{"formula": "CdHgTe3Zn", "sg": "Pmm2, orthorhombic", "xc": "GGA-PBEsol", "ΔE_f [eV atom⁻¹]": -0.3}
{"formula": "Ca2AuCu", "sg": "P4/mmm", "xc": "MACE-MPA-0 (machine-learned potential)", "ΔE_f [eV atom⁻¹]": -0.4}
{"formula": "IORb3", "sg": "Pm-3m, cubic", "xc": "revTPSS", "cell volume per atom [Å³/atom]": 36}
{"formula": "ordered Cs1.5Rb0.5Te", "sg": "P-4m2, tetragonal", "case": "(001) biaxial strain, ε = +0.75%", "xc": "r²SCAN", "(001) out-of-plane strain [%]": -0.684}
{"formula": "ordered Cd0.75Hg0.25S0.5Te0.5", "sg": "P3m1, trigonal", "case": "-1% uniaxial strain parallel to [0001]", "xc": "HSEsol", "calculated band gap [eV]": 0.5}
{"formula": "Nb4Rh4Ga2BiSb", "sg": "I-4", "xc": "HSE", "density [g cm⁻³]": 9.330, "mean nearest-neighbour distance [Å]": 2.570, "lattice parameter a [Å]": 6.070, "unit cell dimension c [Å]": 12.11, "⟨d⟩ from the Rh site to its 8 NNs [Å]": 2.627}
{"formula": "Cl4CuSc", "sg": "I-4, tetragonal", "case": "at the lattice parameters of CuInCl4", "xc": "r²SCAN", "calculated minimum direct band gap [eV]": 2.481}
{"formula": "Al6AsP5", "sg": "C222, orthorhombic", "xc": "GGA-PBEsol", "hole effective mass m_h* harmonically averaged over directions [m_0]": 0.323, "Voigt–Reuss–Hill shear modulus [GPa]": 44.39, "E_VRH [GPa]": 113.3, "VRH Poisson's ratio": 0.276, "estimated Vickers hardness (empirical correlation) [GPa]": 6.703}
{"formula": "ordered Mg0.5Zn0.5S0.75Te0.25", "sg": "P3m1, trigonal", "xc": "DFT-LDA", "softest optical mode frequency at q = 0 (negative if unstable) [1/cm]": 36.07}
{"formula": "Al3As3BSb", "sg": "Amm2, orthorhombic", "xc": "DFT-LDA", "cell volume per atom [Å³/atom]": 21}
{"formula": "La3OSc", "sg": "Pm-3m, cubic", "xc": "GGA-PBEsol", "bulk modulus K [GPa]": 62}
{"formula": "SrBaAl2", "sg": "Amm2", "xc": "HSE", "ΔE_f [eV atom⁻¹]": -0.2}
{"formula": "ordered Ba0.5Ca0.5Zn0.5Mg0.5", "sg": "F-43m, cubic", "xc": "PET-OMat-S (machine-learned potential)", "bulk modulus K [GPa]": 20}
{"formula": "TiCu2Al", "sg": "Fm-3m", "case": "+3% uniaxial strain along [110]", "xc": "HISS", "calculated band gap [eV]": 0.0}
{"formula": "ordered Rb0.5K0.5Sr0.75Ca0.25Bi", "sg": "Fmm2, orthorhombic", "xc": "r²SCAN", "ΔE_f [eV atom⁻¹]": -0.9}
{"formula": "Ca2MgSe3", "sg": "Immm, orthorhombic", "xc": "HSE", "lattice parameter a [Å]": 4.075, "lattice constant b [Å]": 5.843, "unit cell dimension c [Å]": 12.24, "density [g cm⁻³]": 3.888, "mean nearest-neighbour distance [Å]": 2.837}
{"formula": "MoRu", "sg": "Pmma, orthorhombic", "xc": "r²SCAN", "cell volume per atom [Å³/atom]": 15}
{"formula": "I4Na2Pb", "sg": "Cmmm, orthorhombic", "case": "(001) biaxial strain, ε = +1.2%", "xc": "HSE", "calculated band gap [eV]": 3.7}
{"formula": "AlIn2NSb2", "sg": "P3m1, trigonal", "xc": "r2SCAN-L", "cell volume per atom [Å³/atom]": 26}
{"formula": "orthorhombic SiS2", "sg": "Ibam", "xc": "CAM-B3LYP", "calculated band gap [eV]": 6.8}
{"formula": "MnFeNiGa", "sg": "F-43m", "case": "at 5 GPa", "xc": "WC", "net magnetic moment μ [μB/atom]": 1.0, "observed": "MnFeNiGa (F-43m) at ambient pressure: saturation moment per atom = 0.8625 μB (5 K, SQUID magnetometry)"}
{"formula": "Ga3AlP3Sb", "sg": "Amm2", "xc": "GFN1-xTB (tight binding)", "remark": "without LO-TO splitting", "top zone-centre optical mode [1/cm]": 407}
{"formula": "Au2Cu2SbSn", "sg": "I4mm, tetragonal", "case": "(001) biaxial strain, ε = +2%", "xc": "r²SCAN", "electronic density of states near the Fermi level (within about 0.2 eV) [states/eV per atom]": 0.277, "half-trace of the in-plane stress tensor (compression negative) [GPa]": 1.536}
{"formula": "LaY3C8", "sg": "Immm", "xc": "HSE", "cell volume per atom [Å³/atom]": 15}
{"formula": "MgPt2Ta", "sg": "Pmm2, orthorhombic", "xc": "GGA-PBEsol", "ΔE_f [eV atom⁻¹]": -0.7}
{"formula": "CaO3Sr2", "sg": "P-3m1, trigonal", "xc": "SCAN", "cell volume per atom [Å³/atom]": 16}
{"formula": "Ti2Pd", "sg": "P4/nmm", "xc": "r2SCAN+D3(BJ)-ATM+SOC", "electronic density of states near the Fermi level (within about 0.2 eV) [states/eV per atom]": 1.190}
{"formula": "AlPt3Zn2", "sg": "Cmmm, orthorhombic", "xc": "HSE", "electronic density of states near the Fermi level (within about 0.2 eV) [states/eV per atom]": 0.213}
{"formula": "Lu2PtRu3", "sg": "R-3m, rhombohedral", "case": "at the lattice parameters of La2Ru3Pt", "xc": "GGA-PBEsol", "mean nearest-neighbour distance [Å]": 2.821, "⟨d⟩ from the Lu site to its 16 NNs [Å]": 3.203}
{"formula": "As2HfMg", "sg": "R-3m, rhombohedral", "xc": "GGA-PBEsol", "ΔE_f [eV atom⁻¹]": -0.8}
{"formula": "MgPdSrZn", "sg": "R3m, rhombohedral", "xc": "MACE-MPA-0 (machine-learned potential)", "single-crystal elastic constant C44 [GPa]": 12.20, "VRH Poisson's ratio": 0.290, "longitudinal sound velocity v_l (polycrystalline) [km s⁻¹]": 3.344, "speed of sound (shear waves, polycrystal) [km s⁻¹]": 1.818, "elastic Debye temperature θ_D [K]": 205.8}
{"formula": "Sr2Li2CoO2S2", "sg": "I4/mmm", "case": "-0.75% uniaxial strain along [001]", "xc": "DFT-LDA", "net magnetic moment μ [μB/atom]": 0.2}